Crystal & Symmetry & Case & Theory & Result & measured \\
\hline
MgCdZnSnS4 & I-4 & - & CAM-B3LYP & computed smallest direct gap 5.094 eV & - \\
HfSiO4 & Cmmm & -2.4% biaxial strain in the (010) plane & vdW-DF3-opt2 & computed smallest direct gap 2.056 eV & - \\
Br3 C1 F1 & Pnma & pressurized to 1.5 GPa & DD-RSH-CAM & computed smallest direct gap 6.259 eV & - \\
Cd1 Cu2 O4 & I4_1/a & (001)-plane biaxial strain: +3% & HSE & computed smallest direct gap 1.786 eV; energy relative to the unstrained cell 8.607 meV/atom; mean in-plane stress, positive in tension 4.011 GPa & - \\
brownmillerite Ba2In2O5 & - & uniaxially strained by +2% along [010], zero transverse strain & HSE & computed smallest direct gap 2.152 eV & Ba2In2O5 (Ima2): optical gap 2.94 eV (at an unstated temperature, by diffuse reflectance spectroscopy, on a polycrystal) \\
Al1 Li1 Mg2 Se4 & I-4 & - & HSE & computed smallest direct gap 3.655 eV; shear modulus (Hill average) 18.93 GPa; Young's modulus (Hill average) 49.81 GPa; elastic constant C11 60.87 GPa; elastic constant C12 38.49 GPa; elastic constant C13 36.69 GPa & - \\
Nb1 O5 Ta1 & Pm & (001) in-plane biaxial strain of +2.4%, no out-of-plane cell relaxation & LDA & computed smallest direct gap 1.947 eV & - \\
Ga1 Sb1 Se1 & Cm & - & HSE & computed smallest direct gap 2.053 eV & - \\
C4H6Cl10Ge4 & P-1 & uniaxial strain ε = -1% along [010] & HISS & computed smallest direct gap 6.011 eV & - \\
Bi2O3 & P-421c & +1% biaxial strain in the (001) plane & HSE & computed smallest direct gap 2.660 eV & unstrained Bi2O3 (β, tetragonal, P-421c): band gap 2.58 eV \\
Mo1 Nb2 O8 & Cmm2 & uniaxial strain ε = -2.4% along [010] & Hartree-Fock & computed smallest direct gap 11.10 eV & - \\
La2 Nb1 O8 Ta1 & P-1 & - & B3PW91 & computed smallest direct gap 5.535 eV & - \\
Bi1 Na2 Rb1 & Fm-3m & - & M06 & computed smallest direct gap 0.796 eV & - \\
Cu1 In1 O6 Si2 & R3 & (0001)-plane biaxial strain: +0.5% & M06-SX & computed smallest direct gap 3.170 eV & - \\
C10H4Cl2N4S4 & P2_1/c & - & LDA & computed smallest direct gap 1.496 eV & - \\
Pb4SnSe3Te2 & I4mm & +2% biaxial strain in the (001) plane, other dimensions held & HSE & computed smallest direct gap 0.806 eV; energy relative to the unstrained cell 8.891 meV/atom; mean in-plane stress, positive in tension 2.176 GPa & - \\
Fe1 Ga2 & Fddd & - & HSE & computed smallest direct gap 1.140 eV & - \\
C6H8Br4Hg2N2 & P-1 & on the lattice of C6H8Cl4Hg2N2 & HSE06+D3(BJ) & computed smallest direct gap 3.604 eV; shear modulus (Hill average) 6.29 GPa; Young's modulus (Hill average) 17.07 GPa; Poisson's ratio (Hill average) 0.357 & - \\
C18H12N2O2 & P-1 & - & rVV10 & computed smallest direct gap 1.142 eV & C18H12N2O2 (P-1): optical gap 2.1 eV (film, UV-Vis absorption onset) \\
FeSn2C6P6 & P-31m & - & HSE & computed smallest direct gap 1.432 eV & - \\
F3 H1 Si1 & P6_3 & pressurized to 2 GPa & HSE06+D3 & computed smallest direct gap 10.63 eV & - \\
Ta2SnO6 & C2/c & - & GGA-PBEsol & computed smallest direct gap 2.187 eV & - \\
As1 S3 Sc3 & Cm & - & HSE & computed smallest direct gap 2.922 eV; median energy of the optical transitions 5.925 eV & - \\
Al1 Ga3 O8 Zn2 & R-3m & shear strain of +3.6% between the [1-100] and [0001] directions & HSE06@PBE & computed smallest direct gap 4.708 eV & - \\